As measured, Pd2Si (P-62m) has a volume of 13.94 Å³/atom (diffraction). r²SCAN gives Pd2Si (space group Fm-3m, #225) a volume of 15.4 Å3/atom.
PBE+D3(BJ) predicts that GaBNAs (space group P-6m2, #187) (at 0.5 GPa) has a volume of 16.8 Å3/atom.
LDA gives MoNb2Hf2C5 (space group R-3m, #166) a volume of 11.1 Å3/atom.
MACE-MPA-0 (machine-learned potential) gives CdMg3O4 (space group Cm, #8) a volume of 12.5 Å3/atom.
MACE-MPA-0 (machine-learned potential) predicts that GeSi7 (space group C2/m) (-0.75% biaxial strain in the (010) plane) has a volume of 20.6 Å3/atom.
PBE+U gives Cr2Na5F13 (space group C2/m, #12) a volume of 12.7 Å3/atom.
r²SCAN gives AlMn3Co4 (space group Im-3m, #229) a volume of 11.4 Å3/atom.
GGA-PBEsol predicts that Pb2BiNbO6 (space group Pmm2) has a volume of 16.7 Å3/atom.
LDA gives ZrTi2S3Se3 (space group P3m1, #156) (+4.5% uniaxial strain along [1-100]) a volume of 20.2 Å3/atom.
SevenNet-0 (machine-learned potential) gives ZrHfN2 (space group P4/mmm, #123) (+1% uniaxial strain along [100]) a volume of 12.0 Å3/atom.
WC predicts that In2NP (space group R3m, #160) (+2% biaxial strain in the (0001) plane) has a volume of 21.2 Å3/atom.
PET-OMat-S (machine-learned potential) predicts that MnGa2SiO6 (space group P-6m2) has a volume of 11.1 Å3/atom.
GGA-PBE gives In7AlP2As6 (space group Pm) (at 2 GPa) a volume of 27.0 Å3/atom.
GGA-PBEsol predicts that Ta2AsP (space group Imm2, #44) has a volume of 16.3 Å3/atom.
Experimentally, Cu2CdSnSe4 (I-42m) at ambient pressure has a volume of 24.26 Å³/atom (diffraction). SevenNet-l3i5 (machine-learned potential) predicts that Cu2CdSnSe4 (space group P-3m1) (at 5 GPa) has a volume of 24.6 Å3/atom.
MACE-MPA-0 (machine-learned potential) predicts that RhCuAl4 (space group P4/mmm) has a volume of 16.6 Å3/atom.
In experiments on unstrained MnC2O6 (C2/c), the volume is 14.68 Å³/atom (diffraction). r2SCAN+D3(BJ) gives MnC2O6 (space group P2_1/c, #14) (+1.2% biaxial strain in the (001) plane) a volume of 13.5 Å3/atom.
Measurements on TaYO4 (P2/c) at ambient pressure find a volume of 12.22 Å³/atom (diffraction). MACE-MPA-0 (machine-learned potential) predicts that TaYO4 (space group P-4m2, #115) (at 6 GPa) has a volume of 11.3 Å3/atom.
GGA-PBEsol predicts that ZnPbSSe (space group P4/mmm, #123) (at 6 GPa) has a volume of 20.7 Å3/atom.
Experiment gives unstrained NbSrO3 (Pnma) a volume of 13.07 Å³/atom (diffraction). PET-OMAD-S (machine-learned potential) gives cubic perovskite NbSrO3 (space group Pm-3m, #221) (+0.8% uniaxial strain along [111]) a volume of 13.0 Å3/atom.
Experimentally, unstrained GaAs (F-43m) has a volume of 22.59 Å³/atom (diffraction). GGA-PBE predicts that zinc-blende GaAs (space group F-43m) (-2% biaxial strain in the (001) plane) has a volume of 23.4 Å3/atom.
PET-OMat-S (machine-learned potential) gives AlInN2 (space group P3m1, #156) (-1% biaxial strain in the (11-20) plane) a volume of 13.1 Å3/atom.
GGA-PBE predicts that In2Sc3YN6 (space group Pmm2, #25) has a volume of 12.6 Å3/atom.
Experiment gives unstrained SiO2 (C2221) a volume of 15.08 Å³/atom (diffraction). Vashishta (force field) gives SiO2 (space group C222_1, #20) (-4.5% biaxial strain in the (100) plane) a volume of 13.3 Å3/atom.
AM05 gives YLa3O6 (space group P3m1, #156) (+1% biaxial strain in the (0001) plane) a volume of 15.5 Å3/atom.
rev-vdW-DF2 predicts that MoCl6 (space group Im-3m, #229) has a volume of 34.0 Å3/atom.
GGA-PBE gives Sn2Fe5HfGe2 (space group Cm, #8) a volume of 16.3 Å3/atom.
PET-OMAD-S (machine-learned potential) predicts that GaPt2Sb (space group Pmn2_1, #31) (-1.2% biaxial strain in the (001) plane) has a volume of 17.5 Å3/atom.
CHGNet 0.3.0 (machine-learned potential) gives Nb5Ge3 (space group I4/mcm) a volume of 17.1 Å3/atom.
Experimentally, WO3 (P21/c) has a volume of 13.24 Å³/atom (diffraction). PBE+D3(BJ) gives WO3 (space group Cmcm) a volume of 16.3 Å3/atom.
SevenNet-l3i5 (machine-learned potential) gives Sn4SSe3 (space group P4/mmm, #123) a volume of 27.1 Å3/atom.
GGA-PBE predicts that AlGaO3 (space group Cm, #8) (-1.6% biaxial strain in the (001) plane) has a volume of 10.1 Å3/atom.